Computed values

Within DFT-PBEsol, Mg2 O3 Zn1 in Immm (+4.5% biaxial strain parallel to (001)) is found to have a frequency of the lowest Γ-point optical mode (negative values denote imaginary frequencies) of 150.6 cm⁻¹, a mean electronic dielectric constant ε<sub>∞</sub> of 3.955 and an isotropically averaged refractive index n(λ → ∞) of 1.989. Within DFT-PBEsol, SnGeO4 in Cmmm is found to have an a-axis lattice constant of 6.456 Å, a unit-cell edge length b of 6.560 Å, a length of lattice vector c of 3.054 Å, a calculated density of 6.557 g cm⁻³, an average nearest-neighbor distance ⟨d<sub>NN</sub>⟩ of 1.932 Å and a shortest bond length from Sn to its first coordination sphere of 2.029 Å. zinc-blende aluminium antimonide was studied in DFT (r2SCAN), where its volume equals 29.5 Å3/atom. In experiments on it, the volume is 28.86 Å³/atom (diffraction). Cl6 Cs1 Pb2 Rb1 in P4/mmm was studied in DFT-PBE, where its hole effective mass (harmonic mean over directions) equals 0.224 m₀. S1 Se1 Te2 Zn4 in P3m1 was studied in Stillinger-Weber (force field), where its Voigt–Reuss–Hill shear modulus equals 34.07 GPa, its VRH Young's modulus equals 90.25 GPa, its stiffness matrix element C11 equals 152.9 GPa, its stiffness matrix element C12 equals 75.21 GPa, its stiffness matrix element C13 equals 53.02 GPa and its stiffness matrix element C33 equals 116.9 GPa. Within DFT (LDA), a nanosheet of Nb1 S1 Se1 (in-plane ε<sub>xx</sub> = ε<sub>yy</sub> = -1.5%) (remark: doubtful) is found to have a work function φ of 5.81 eV. CdSn2As2 in R-3m was studied in PET-MAD-S 1.6 (machine-learned potential), where its stiffness matrix element C44 equals 7.54 GPa, its polycrystalline Poisson's ratio ν (Hill average) equals 0.360, its speed of sound (longitudinal, polycrystalline) equals 3.227 km/s, its transverse acoustic velocity v<sub>T</sub> in polycrystalline form equals 1.510 km/s and its θ<sub>D</sub> from elastic constants equals 173.6 K. TiSe2 in P63/mmc was studied in DFT (LDA), where its volume equals 20.4 Å3/atom. In the lab, TiSe2 (P-3m1) shows a volume of 21.60 Å³/atom (diffraction). A sheet of WS2 (+3% biaxial strain in its plane) was studied in hybrid DFT (HSE06), where its calculated energy gap equals 1.87 eV. Within DFT (r2SCAN), Pb3HfTi2O9 in Cmmm is found to have a volume of 12.9 Å3/atom. ψ-Au<sub>3</sub>In<sub>2</sub> was studied in DFT (r2SCAN) (remark: doubtful: it includes the strain energy of another functional's geometry), where its enthalpy of formation equals -0.21 eV per atom. ordered Ge<sub>0.25</sub>Si<sub>0.75</sub>O<sub>2</sub> in Immm (applied [010]–[100] shear of +4.5%) was studied in DFT-PBEsol (remark: without LO-TO splitting), where its maximum zone-center phonon frequency (no LO-TO splitting) equals 907 cm⁻¹. Within DFT-PBE, Pb1 Si1 Sn1 in Cm (using the SnGeSi cell parameters) (remark: doubtful) is found to have an electronic DOS in a window of about ±0.2 eV centered on the Fermi energy of 0.068 states/eV per atom. Within r2SCAN+D3(BJ), Hf1 S3 Se1 Sn1 in P3m1 is found to have a calculated density of 5.582 g cm⁻³, an average nearest-neighbor distance ⟨d<sub>NN</sub>⟩ of 2.578 Å, an a-axis lattice constant of 3.679 Å, a length of lattice vector c of 11.99 Å and a mean Hf-site bond distance (CN = 6) of 2.548 Å. Cd3HgTe4 in Cm (-1% biaxial strain in the (100) plane) was studied in DFT-PBEsol, where its calculated energy gap equals 0.22 eV. Measurements on Cd0.75Hg0.25Te (alloy, F-43m) find an optical gap of 1.03 eV (film, electrodeposited, annealed at 300 C, optical absorption). Ni3C in Pnma (+2.4% uniaxial strain along [001]) was studied in PET-MAD-S 1.6 (machine-learned potential), where its volume equals 9.1 Å3/atom. Within BLYP, Al1 La2 O6 Sc1 in R-3 (remark: doubtful) is found to have an electron effective mass of 3.02 m₀. Within PBE+D3(BJ), S7 Se1 Sn2 V2 in P3m1 (uniaxially strained by -2% along [11-20]) is found to have a volume of 19.8 Å3/atom. Ga3AlP4 in Pmm2 (-3% uniaxial strain along [001], other dimensions held) was studied in DFT-PBE, where its electron effective mass equals 0.32 m₀. Within DFT (LDA), C1 Cr2 N2 Zr1 in I4mm is found to have an electronic DOS in a window of about ±0.2 eV centered on the Fermi energy of 0.658 states/eV per atom, a degree of spin polarisation around E<sub>F</sub> of 37.63 % and a largest on-site spin moment of 1.923 Bohr magnetons. As1 Sb3 Se3 in R3m (uniaxially strained by -1.2% along [1-100]) was studied in PBE+D3 (remark: doubtful), where its hole effective mass (harmonic mean over directions) equals 0.700 m₀. Ir1 Pt1 Si4 Ti2 in Pm (applied [010]–[100] shear of +1.5%) was studied in MACE-MPA-0 (machine-learned potential), where its strain energy per atom equals 0.374 meV per atom and its shearing stress (τ) equals 0.570 GPa. C1 O4 Pb1 in I4<sub>1</sub>md was studied in DFT-PBE (remark: doubtful: the gap is so narrow that the bands may be crossed or inverted), where its calculated energy gap equals 0.06 eV. Within DFT (LDA), vanadium(IV) selenide in P-3m1 (remark: doubtful: it includes the strain energy of another functional's geometry) is found to have an enthalpy of formation of -0.72 eV per atom. SiGe in R-3m (-2% biaxial strain in the (0001) plane) was studied in DFT-PBE, where its volume equals 21.4 Å3/atom. C2 Cr3 Nb6 Ni3 in Imm2 was studied in DFT-PBE, where its largest on-site spin moment equals 0.000 Bohr magnetons. ordered AlP<sub>0.5</sub>As<sub>0.5</sub> in Pmn2<sub>1</sub> was studied in GW (G₀W₀@PBE), where its calculated minimum vertical band gap equals 2.415 eV. Within DFT-PBEsol, Cl1 Cs1 H1 K1 in P4mm (+2.4% [001] uniaxial strain, lateral dimensions fixed) (remark: without LO-TO splitting) is found to have a maximum zone-center phonon frequency (no LO-TO splitting) of 549 cm⁻¹. ordered SnTe<sub>1.5</sub>S<sub>0.5</sub> in R-3m was studied in DFT-PBEsol, where its electronic DOS in a window of about ±0.4 eV centered on the Fermi energy equals 0.516 states/eV per atom. Within DFT-PBE, C3 N1 Ta2 W2 in Fmm2 (-3% biaxial strain parallel to (001)) is found to have a volume of 10.5 Å3/atom. beta-plumbic oxide was studied in r2SCAN+D3(BJ), where its stiffness matrix element C44 equals 49.02 GPa and its polycrystalline Poisson's ratio ν (Hill average) equals 0.351. Within rSCAN, alpha-moly disilicide (remark: doubtful: it includes the strain energy of another functional's geometry) is found to have an energy relative to the P6222 phase of -32.34 meV per atom.